Within DFT-LDA, diamond-cubic Ge [Fd-3m] is found to have a lattice constant a of 5.625 Å, a density of 5.422 g/cm³ and a mean distance to the nearest neighbour of 2.436 Å. As measured, Ge (Fd-3m) has a = 5.65 Å (experimental reference value) and a density of 5.33 g/cm³ (300 K, intrinsic).
Within DFT (PBE), CaLa2Co2 [C2/c] is found to have a lattice constant a of 11.85 Å, a lattice constant b of 6.129 Å, a lattice constant c of 7.598 Å and a β of the conventional cell of 105.0 °.
Te2TiO6 [P2_1/c] was studied in DFT (PBEsol), where its lattice constant a equals 5.377 Å, its lattice constant b equals 6.884 Å, its lattice constant c equals 9.417 Å, its density equals 4.571 g/cm³, its mean distance to the nearest neighbour equals 1.902 Å and its β of the conventional cell equals 123.7 °.
SnGe5N8 [Pm] (-1.2% biaxial strain in the (001) plane) was studied in DFT (PBEsol), where its lattice constant a equals 8.004 Å, its lattice constant b equals 3.099 Å, its lattice constant c equals 8.219 Å, its density equals 5.508 g/cm³, its mean distance to the nearest neighbour equals 1.844 Å and its shortest distance from N to its first shell of neighbours equals 1.807 Å.
Within DFT (PBE), ScGaO3 [R32] is found to have a lattice constant a of 5.210 Å, a lattice constant c of 14.11 Å, a density of 4.885 g/cm³, a mean distance to the nearest neighbour of 2.016 Å, a shortest distance from O to its first shell of neighbours of 1.988 Å and a longest distance from O to its first shell of neighbours of 2.223 Å.
Within DFT (PBE), Ge3Si3N8 [Pm] is found to have a lattice constant a of 7.872 Å, a lattice constant b of 3.017 Å, a lattice constant c of 7.900 Å, a density of 4.227 g/cm³, a mean distance to the nearest neighbour of 1.779 Å and a β of the conventional cell of 119.9 °.
InGa3PAs3 [Pm] was studied in DFT (PBEsol), where its lattice constant a equals 7.001 Å, its lattice constant b equals 4.033 Å, its lattice constant c equals 7.013 Å, its density equals 5.156 g/cm³, its mean distance to the nearest neighbour equals 2.434 Å and its β of the conventional cell equals 109.5 °.
Within PBE+D3(BJ), BiSbSe2Te [R3m] is found to have a lattice constant a of 4.161 Å, a lattice constant c of 28.82 Å, a density of 7.105 g/cm³, a mean distance to the nearest neighbour of 2.939 Å, a shortest distance from Sb to its first shell of neighbours of 2.833 Å and a longest distance from Sb to its first shell of neighbours of 2.980 Å. Measurements on it find a = 4.16, c = 29.41 Å (powder XRD of crushed crystals).
Hf2NbO6 [P-3m1] (-3.6% uniaxial strain along [0001]) was studied in DFT (PBE), where its lattice constant a equals 3.614 Å, its lattice constant c equals 8.478 Å, its density equals 9.451 g/cm³, its mean distance to the nearest neighbour equals 2.148 Å, its shortest distance from Hf to its first shell of neighbours equals 2.153 Å and its longest distance from Hf to its first shell of neighbours equals 2.201 Å.
Al2InGaO6 [R3] (-1% biaxial strain in the (0001) plane) was studied in DFT (PBE), where its lattice constant a equals 5.019 Å, its lattice constant c equals 13.58 Å, its density equals 5.626 g/cm³, its mean distance to the nearest neighbour equals 1.916 Å, its shortest distance from Al to its first shell of neighbours equals 1.877 Å and its longest distance from Al to its first shell of neighbours equals 2.003 Å.
Within DFT (PBEsol), an atomically thin sheet of Hf2S2SeTe is found to have a lattice constant a of 3.689 Å, a lattice constant b of 6.404 Å, a mean distance to the nearest neighbour of 2.600 Å, a height between the outermost atoms of 3.272 Å, a shortest distance from S to its first shell of neighbours of 2.509 Å and a longest distance from S to its first shell of neighbours of 2.532 Å.
Within DFT (PBEsol), In2AlAsSb2 [F222] (-3% biaxial strain in the (001) plane) is found to have a lattice constant a of 2.986 Å, a lattice constant b of 7.612 Å, a lattice constant c of 24.40 Å, a density of 6.887 g/cm³, a mean distance to the nearest neighbour of 2.791 Å and a shortest distance from Al to its first shell of neighbours of 2.769 Å.
In3Ga2P3As2 [Imm2] was studied in DFT-LDA, where its lattice constant a equals 4.046 Å, its lattice constant b equals 4.047 Å, its lattice constant c equals 28.79 Å, its density equals 5.119 g/cm³, its mean distance to the nearest neighbour equals 2.451 Å and its shortest distance from As to its first shell of neighbours equals 2.438 Å.
Within PBE+D3(BJ), 2H-WSe2 [P6_3/mmc] (-1.6% biaxial strain in the (0001) plane) is found to have a lattice constant a of 3.228 Å, a lattice constant c of 12.87 Å, a density of 9.771 g/cm³, a mean distance to the nearest neighbour of 2.527 Å, a shortest distance from W to its first shell of neighbours of 2.527 Å and a longest distance from W to its first shell of neighbours of 2.527 Å. In experiments on unstrained WSe2 (2H, P63/mmc), a = 3.286 Å. In experiments on unstrained WSe2 (hexagonal, P63/mmc), the density is 9 g/cm³.
Within DFT (PBE), CuO [P4_2/mmc] (-1.2% uniaxial strain along [001]) is found to have a lattice constant a of 2.968 Å, a lattice constant c of 5.099 Å, a density of 5.881 g/cm³, a mean distance to the nearest neighbour of 1.956 Å, a shortest distance from O to its first shell of neighbours of 1.956 Å and a longest distance from O to its first shell of neighbours of 1.956 Å. Experiment gives unstrained CuO (C2/c) a density of 6.5 g/cm³ (298 K).
Within rev-vdW-DF2, Mo2S2SeTe [P3m1] (-1% biaxial strain in the (0001) plane) is found to have a lattice constant a of 3.261 Å, a lattice constant c of 13.06 Å, a density of 6.386 g/cm³, a mean distance to the nearest neighbour of 2.488 Å, a shortest distance from Se to its first shell of neighbours of 2.536 Å and a longest distance from Se to its first shell of neighbours of 2.536 Å.
Within DFT (PBE), a sheet of SbNbSe4 is found to have a lattice constant a of 3.730 Å, a lattice constant b of 6.818 Å, a mean distance to the nearest neighbour of 2.637 Å and a height between the outermost atoms of 3.139 Å.
Within rev-vdW-DF2, InGaCl2Br2 [C2/m] (+1% biaxial strain in the (100) plane) is found to have a lattice constant a of 11.52 Å, a lattice constant b of 3.739 Å, a lattice constant c of 8.253 Å, a density of 4.206 g/cm³, a mean distance to the nearest neighbour of 2.603 Å and a shortest distance from In to its first shell of neighbours of 3.243 Å.
rock-salt BaS was studied in DFT-LDA, where its lattice constant a equals 6.306 Å, its density equals 4.486 g/cm³ and its mean distance to the nearest neighbour equals 3.153 Å. Experimentally, BaS (Fm-3m) has a = 6.37 Å (face-centered cubic) and a density of 4.25 g/cm³ (given as specific gravity).
MoAsBr [R3m] was studied in PBE+D3(BJ), where its lattice constant a equals 3.260 Å, its lattice constant c equals 19.31 Å, its density equals 7.029 g/cm³, its mean distance to the nearest neighbour equals 2.566 Å, its shortest distance from Br to its first shell of neighbours equals 2.588 Å and its longest distance from Br to its first shell of neighbours equals 2.588 Å.
RuNiAl3 [I4mm] (+2% biaxial strain in the (110) plane) was studied in DFT (PBE), where its lattice constant a equals 3.097 Å, its lattice constant c equals 14.33 Å, its density equals 5.817 g/cm³, its mean distance to the nearest neighbour equals 2.517 Å, its shortest distance from Ru to its first shell of neighbours equals 2.512 Å and its longest distance from Ru to its first shell of neighbours equals 3.097 Å.
Within rVV10, MoReTe4 [P-6m2] is found to have a lattice constant a of 3.662 Å, a lattice constant c of 13.86 Å, a density of 8.175 g/cm³, a mean distance to the nearest neighbour of 2.753 Å, a shortest distance from Te to its first shell of neighbours of 2.728 Å and a longest distance from Te to its first shell of neighbours of 2.777 Å.
Within DFT (r2SCAN), Ir4Cd [R-3m] (-1.5% biaxial strain in the (0001) plane) is found to have a lattice constant a of 2.723 Å, a lattice constant c of 34.56 Å, a density of 19.78 g/cm³, a mean distance to the nearest neighbour of 2.703 Å, a shortest distance from Cd to its first shell of neighbours of 2.723 Å and a longest distance from Cd to its first shell of neighbours of 2.915 Å.
hcp Mg [P63/mmc] (+2.25% uniaxial strain along [11-20]) was studied in DFT (PBEsol), where its lattice constant a equals 3.152 Å, its lattice constant c equals 5.126 Å, its density equals 1.793 g/cm³, its mean distance to the nearest neighbour equals 3.150 Å, its shortest distance from Mg to its first shell of neighbours equals 3.150 Å and its longest distance from Mg to its first shell of neighbours equals 3.252 Å. Experimentally, unstrained Mg (P63/mmc) has a density of 1.74 g/cm³ (cast). Experimentally, unstrained Mg (hexagonal, P63/mmc) has a = 3.2, c = 5.2 Å (293 K).
HfZrN2 [P4/mmm] was studied in DFT (PBEsol), where its lattice constant a equals 3.200 Å, its lattice constant c equals 4.531 Å, its density equals 10.66 g/cm³ and its mean distance to the nearest neighbour equals 2.263 Å.
Within PBE+U, Rb2Mn2Ge2O7 [P-31m] is found to have a lattice constant a of 5.470 Å and a lattice constant c of 7.059 Å.
RuTaO4 [Cmmm] (at 15 GPa) was studied in DFT (PBEsol), where its lattice constant a equals 6.346 Å, its lattice constant b equals 6.447 Å, its lattice constant c equals 3.087 Å, its density equals 9.098 g/cm³, its mean distance to the nearest neighbour equals 1.961 Å and its mean distance from the Ru site to its 6 nearest neighbours equals 1.968 Å.
Within DFT (PBE), Li2MgMn3O8 [R-3m] is found to have a lattice constant a of 5.774 Å, a lattice constant c of 14.68 Å, a density of 3.890 g/cm³ and a mean distance to the nearest neighbour of 1.929 Å.
FeMnPtNi [Pmmm] (+2% biaxial strain in the (001) plane) was studied in DFT (PBEsol), where its lattice constant a equals 3.712 Å, its lattice constant b equals 3.735 Å, its lattice constant c equals 3.604 Å, its density equals 12.12 g/cm³, its mean distance to the nearest neighbour equals 2.587 Å and its shortest distance from Ni to its first shell of neighbours equals 2.587 Å.
Na2Li4MnO5 [I4mm] was studied in PBE+U, where its lattice constant a equals 7.337 Å and its lattice constant c equals 4.883 Å.
MgZn3O4 [Pm-3m] was studied in DFT (PBEsol), where its lattice constant a equals 4.253 Å, its density equals 6.138 g/cm³ and its mean distance to the nearest neighbour equals 2.127 Å.
Within DFT (PBE), B8N7P [Cm] (-0.8% uniaxial strain along [100]) is found to have a lattice constant a of 8.739 Å, a lattice constant b of 2.647 Å, a lattice constant c of 9.240 Å, a density of 3.400 g/cm³, a mean distance to the nearest neighbour of 1.587 Å and a shortest distance from B to its first shell of neighbours of 1.546 Å.